Co2Sn3Se3 (R-3) / r2SCAN / bulk modulus B: 91 GPa
La2Ir2Cd (C2/c) / HSE06 / calculated energy gap: 0.00 eV
Cd2Si2Sb3P (C2), (101) surface / r2SCAN / ionization potential: 4.98 eV
Ti5CO2N2 (R-3m) / r2SCAN (remark: the magnetic order is undecided) / net magnetic moment μ: 0.00 μ_B/atom
ZnMo2O4 (Fd-3m), start: r²SCAN / spin-polarised G0W0@r²SCAN (with PBEsol+U's spin-orbit coupling added) / spin–orbit-corrected G₀W₀(r²SCAN) bandgap: 1.99 eV / CBM exchange splitting Δ_ex (G₀W₀/r²SCAN + SOC): 0.00 eV / energy of the lowest unoccupied d level above the conduction band minimum (G0W0 on r2SCAN, with SOC): 0.00 eV
Th2C (R-3m), no spin / r2SCAN / bulk modulus B: 61 GPa
Ni5Ge (110) surface (Cmme) / r2SCAN / surface energy σ: 1.81 J/m^2
CuNbO3 (110) surface (C2/m) / r2SCAN / surface energy σ: 0.59 J/m^2
Hf3Al4C6 (R-3m) / r2SCAN / shear modulus μ: 151 GPa / modulus of elasticity: 364 GPa
Mg8Pd2Pt (Immm) / r2SCAN / net magnetic moment μ: 0.00 μ_B/atom
YMoFe11 (103) surface (Imm2) / r2SCAN / surface energy σ: 2.32 J/m^2
MnPdO4 (P21/c) / r²SCAN+U / shear modulus μ: 116 GPa / modulus of elasticity: 296 GPa
KZn2(HPO4)(PO4) (P-1) / the RPA on the volume (on r²SCAN's orbitals) / RPA atomic volume: 14.29 Å3/atom
K2Cu(SO4)2·6H2O (P2_1/c) / r²SCAN+U+rVV10 / shear modulus μ: 12 GPa / modulus of elasticity: 32 GPa
Ni4Ir (I4/m) / r2SCAN / cell volume per atom: 11.4 Å3/atom
Sr2FeO3Br (P4/nmm) / r²SCAN+U+rVV10 / net magnetic moment μ: 0.00 μ_B/atom
VRh8 (I4/mmm) / r2SCAN / calculated energy gap: 0.00 eV
La3VO6 (Cmc2_1) / HSE06 / ΔE_f: -3.34 eV atom⁻¹
Cd(NH2)I (Pmma) / AFQMC on cohesion (with the RPA's size correction) / auxiliary-field QMC cohesive energy E_coh: 2.842 eV atom⁻¹ / proportion of the cohesion energy arising from correlation effects: 39 %
Ba2NdRuO6 (C2/m) / r2SCAN / ΔE_f: -2.66 eV atom⁻¹
CaZrSb (P4/nmm) / r2SCAN / ΔE_f: -0.92 eV atom⁻¹
TaMn (Pm-3m) / r2SCAN / minimum directional plasma frequency: 4.57 eV / largest principal value of the plasma frequency tensor: 4.57 eV / unscreened plasma frequency along a: 4.57 eV / plasma frequency along the b axis: 4.57 eV / Drude plasma frequency for E ∥ c: 4.57 eV / root-mean-square band velocity at E_F: 7.28 10⁵ m/s
Nb2Co3Ga (11-21) surface (P6_3/mmc) / r2SCAN / surface energy σ: 2.57 J/m^2
ZrFeSi (Pnma) / r2SCAN / cell volume per atom: 15.4 Å3/atom
SrCuZn2Ge (I4mm) / r2SCAN / net magnetic moment μ: 0.00 μ_B/atom
Sc5Te3 (P6_3/mcm) / r2SCAN / ΔE_f: -0.92 eV atom⁻¹
BaAl(BO3)F2 (11-24) surface (P-62c) / r2SCAN / surface energy σ: 0.80 J/m^2
Ti3AlC4 (Pm-3m) / r2SCAN / net magnetic moment μ: 0.00 μ_B/atom
zinc-blende BePo / r²SCAN+rVV10 / net magnetic moment μ: 0.00 μ_B/atom
urea (CH4ON2) / the RPA on formation and cohesion (on r²SCAN's orbitals) / RPA cohesive energy: 4.01 eV atom⁻¹ / formation energy in the random phase approximation: -0.46 eV atom⁻¹; vs lab value: formation enthalpy -333.4 kJ/mol (298.15 K, oxygen-bomb combustion calorimetry)
Te2O5 (P2_1) / derived from diffusion Monte Carlo on cohesion (with LDA's fixed nodes) and from the RPA on formation and cohesion (on r²SCAN's orbitals) / cohesive energy missed by the RPA: -0.07 eV atom⁻¹
MgMnN2 (Pnma) / r2SCAN / net magnetic moment μ: 0.00 μ_B/atom